First-principles data

According to QSGW, β-NaFeO2-type LiInS$_{2}$ (at the r2SCAN geometry) has a calculated band gap E$_{g}$ of 4.5 eV. As measured, it has a band gap of 3.57 eV (orthorhombic wurtzite-type (beta-NaFeO2 type), single crystal, 300 K, optical absorption edge). At the r2SCAN+rVV10 with independent particles and HSE06's gap, where absorption reaches 1 per μm level, Tl$_{2}$CdSnSe$_{4}$ (I-42m, tetragonal) (r2SCAN+rVV10 optimized structure) shows a calculated optical bandgap of 2.12 eV. Experimentally, it has a band gap of 1.39 eV (optical). According to PBE0, Cs$_{3}$Sb$_{2}$Br$_{9}$ (P-3m1, trigonal) has a unit-cell parameter a of 8.110 Å and a c-axis lattice parameter of 9.859 Å. As measured, Cs3Sb2Br9 (P-3m1) has a = 7.896, c = 9.699 Å (trigonal layered halide perovskite, synchrotron powder XRD). According to HSE06, Mn$_{2}$ZnAs$_{2}$ (P-3m1, trigonal) (at the r2SCAN geometry) has a calculated band gap E$_{g}$ of 1.1 eV. At the optB86b-vdW level, KEuSiS$_{4}$ (P2$_{1}$, monoclinic) shows a mean atomic volume of 25 A^3/atom. Measurements on it find a volume of 24.64 Å³/atom (170 K, diffraction). At the r2SCAN level, rhombohedral LaAlO$_{3}$ shows a second-order elastic constant C$_{33}$ of 409 GPa, a second-order elastic constant C$_{44}$ of 123 GPa and a second-order elastic constant C$_{66}$ of 110 GPa. As measured, it has a C33 of 411 GPa (Brillouin scattering and ultrasound), a C44 of 121 GPa (Brillouin scattering and ultrasound) and a C66 of 93 GPa (Brillouin scattering and ultrasound). According to r2SCAN+D4, alpha-Zr has a B$_{0}$ of 96 GPa. As measured, it has a bulk modulus of 89.8 GPa (hcp, polycrystal, 298 K). At the r2SCAN level, WAl$_{4}$ (Cm, monoclinic) shows a cohesive energy (E$_{c}$) of 4.63 eV atom⁻¹. At the diffusion Monte Carlo level, Na$_{2}$SO$_{3}$ (P-3, trigonal) (at the r2SCAN geometry) shows a cohesive energy (E$_{c}$) of 4.03 eV atom⁻¹. When it is measured, the cohesive energy is 2364 kJ/mol (enthalpy of atomisation at 298.15 K). According to r2SCANh, Zn3In2S6 (P3m1) (on the r2SCAN+rVV10 structure) has a calculated band gap E$_{g}$ of 0.8 eV. Experiment gives it a band gap of 2.8 eV (optical absorption). At the optB86b-vdW level, chalcopyrite CuAlS$_{2}$ shows a second-order elastic constant C$_{33}$ of 116 GPa, a second-order elastic constant C$_{44}$ of 47.7 GPa and a second-order elastic constant C$_{66}$ of 47.0 GPa. According to r2SCAN, KIO4 (I41/a) has an ε$_{s}$ of 6. Experimentally, it has a static permittivity of 5.09 (scheelite structure, polycrystal, 298 K). According to B3LYP, chalcopyrite ZnSnAs$_{2}$ (r2SCAN+rVV10 optimized structure) has a calculated E$_{g}$ (direct) of 0.90 eV. Measurements on it find a band gap of 0.73 eV (chalcopyrite, at Γ). According to r2SCAN+D3, Na2Ti2Sb2O (I4/mmm) has a spin moment of titanium of 0.51 μ_B. According to PBE, YNiAl (P-62m) has a unit-cell parameter a of 6.955 Å and a c-axis lattice parameter of 3.929 Å. Experimentally, YNiAl (P-62m) has a = 7.045, c = 3.845 Å (hexagonal ZrNiAl type, 300 K, powder XRD). At the RPBE level, body-centered cubic Li shows a shear modulus (isotropic average) of 4.52 GPa, a Young's modulus (isotropic average) of 12.2 GPa, an isotropic Poisson's ratio of 0.347, a second-order elastic constant C$_{11}$ of 14.5 GPa, a second-order elastic constant C$_{12}$ of 12.7 GPa and a second-order elastic constant C$_{13}$ of 12.7 GPa. Experiment gives Li (Im-3m) a shear modulus of 4.22 GPa, a Young's modulus of 11.5 GPa (bcc), a Poisson's ratio of 0.346 (Voigt-Reuss-Hill average of measured elastic constants), a C11 of 13.5 GPa (cubic, single crystal, 298 K, adiabatic) and a C12 of 11.4 GPa (bcc, 298 K).